Crystal	Symmetry	Functional	Remark	Calculated least direct gap [eV]	observed
Hg(OH)F	P212121	HSE06 hybrid DFT	-	3.08	-
BiPaO4	I41/amd	HSE06 hybrid DFT	-	3.70	-
CsCu3Te2	C2/m	HSE06 hybrid DFT	-	1.17	-
RbPSe2F2	C2/c	HSE06 hybrid DFT	-	3.71	-
KI3Cl2	P21/m	HSE06 hybrid DFT	-	2.83	-
Sc2SnSe4	Pnma	HSE06 hybrid DFT	-	1.75	-
DySCl	Pmmn	HSE06 hybrid DFT	4f levels left out	3.79	-
AgI	Pc	HSE06 hybrid DFT	-	2.02	AgI (P63mc): band gap 2.8 eV
La3Si2O8Cl	C2/c	HSE06 hybrid DFT	-	6.92	-
BeAlF5	C2/c	r²SCAN+rVV10	-	9.26	-
Ca3GeSe4	R3m	HSE06 hybrid DFT	-	1.38	-
NaSnN	P63mc	HSE06 hybrid DFT	-	2.13	-
PdCl2	C2/m	HSE06 hybrid DFT	-	2.75	-
DyOCl	R-3m	HSE06 hybrid DFT	4f levels left out	6.30	-
CsNO3	Pmmn	r²SCAN+rVV10	-	3.70	-
FeAsSe	P21/c	HSE06 hybrid DFT	-	1.30	band gap 0.6 eV (arsenopyrite type, ceramic, thermal gap, from data at 600-900 K, resistivity versus temperature)